Simulation summary

Calculations on In2Se2S (R3m) with rev-vdW-DF2 yield a mass per unit volume of 5.28 g/cm^3. Calculations on RhCa<sub>4</sub>Li<sub>3</sub>N<sub>4</sub> (No. 65) with r²SCAN yield a mean atomic volume of 15.6 Å^3/atom. With r²SCAN, we obtain for Li2PdCl4 (C2/m) a mean atomic volume of 20.4 Å^3/atom. Calculations on HfSc<sub>3</sub>C<sub>2</sub> (No. 166) with r²SCAN yield a calculated bandgap of 0.00 eV. Calculations on cubic WSnO<sub>4</sub> with r²SCAN yield a high-frequency dielectric constant of 4.25. Calculations on AgLi<sub>4</sub>B<sub>4</sub> (No. 164) with r²SCAN yield a calculated bandgap of 0.00 eV. Calculations on Ba3Te2O9 (P63/mmc) with r²SCAN yield a high-frequency dielectric constant of 3.58, a lowest zone-center optical phonon frequency of 51 cm-1, a highest phonon frequency at Γ with the non-analytical term correction of 765 cm-1 and a mean wavenumber of the polar vibrational modes of 108 cm-1. Calculations on Nb<sub>2</sub>CsHO<sub>5</sub> (No. 33) with r²SCAN yield a mass per unit volume of 4.64 g/cm^3, an energy above the convex hull of competing phases of 32 meV/atom and a cohesive energy of 5.78 eV per atom. Calculations on PdTl<sub>2</sub>SiS<sub>4</sub> (No. 140) with HSE06 yield a calculated bandgap of 0.98 eV. Calculations on AgTlTe (No. 62) with r²SCAN yield a mass per unit volume of 8.54 g/cm^3, an energy above the convex hull of competing phases of -11 meV/atom and a cohesive energy of 2.67 eV per atom. Calculations on Hf2ZrN (P63/mmc) with PBEsol yield a ρ(300 K) for 8 nm × 8 nm wire of 115.8 micro-ohm cm. With r2SCAN+rVV10, we obtain for Na<sub>2</sub>PoTe (No. 63) a formation energy from the elements of -0.74 eV per atom. With a learned potential, quasi-harmonic to first order, on a structure that the potential relaxed and DFT didn't, we obtain for Zr<sub>5</sub>BBi<sub>3</sub> (No. 193) an axial thermal expansivity (1/c)(dc/dT) at 300 K from an ML potential of 11.9 ppm/K. With r²SCAN, we obtain for LiNi2Ga3 (Immm) a mass per unit volume of 7.53 g/cm^3, an energy above the convex hull of competing phases of 48 meV/atom, a cohesive energy of 3.59 eV per atom and a DOS at the Fermi level of 0.28 per eV per atom. With r²SCAN, we obtain for B2 NiSi (Pm-3m) a formation energy from the elements of -0.24 eV per atom. Experimentally, NiSi (Pnma) has a formation enthalpy of -86.3 kJ/mol, or -0.447 eV/atom. Calculations on SnPtLu (No. 216) with r²SCAN yield an electrical resistivity of a square nanowire 8 nm wide at 300 K (r2SCAN) of 50.2 micro-ohm cm. With r²SCAN, we obtain for CuZr<sub>4</sub>Si (No. 97) a mass per unit volume of 6.55 g/cm^3, an energy above the convex hull of competing phases of 35 meV/atom, a cohesive energy of 5.66 eV per atom and a DOS at the Fermi level of 1.10 per eV per atom. With rev-vdW-DF2, we obtain for CaCuI (P-3m1) a mass per unit volume of 4.41 g/cm^3, an energy above the convex hull of competing phases of 81 meV/atom and a DOS at the Fermi level of 0.27 per eV per atom. With r2SCAN+rVV10, we obtain for Ba<sub>2</sub>GeS<sub>4</sub> (No. 62) (remark: without LO-TO splitting) a highest optical phonon frequency at Γ of 430 cm-1. Calculations on GaLaSb<sub>2</sub> (No. 20) (element: Sb) with r2SCAN, with a core hole yield a mean Sb 3d5/2 BE (with core hole) of 527.04 eV and a site-to-site spread in Sb 3d5/2 binding energy (max − min) of 0.54 eV. Calculations on NaPaXe2Br6 (Fm-3m) with r2SCAN+rVV10 yield a mass per unit volume of 4.46 g/cm^3 and a cohesive energy of 3.01 eV per atom. With isotropic Eliashberg theory in r2SCAN, we obtain for BiBaRa (No. 139) a superconducting critical temperature T<sub>c</sub> (isotropic Migdal–Eliashberg, r2SCAN) of 0.0 K. With DD-RSH-CAM with spin-orbit coupling, we obtain for KSbP<sub>2</sub>S<sub>6</sub> (No. 4) a calculated minimum direct energy gap less the fundamental gap with the dielectric-dependent range-separated hybrid DD-RSH-CAM of 0.08 eV. With PBE, we obtain for ReMo<sub>3</sub> (No. 223) a net spin moment of 0.00 μB per atom.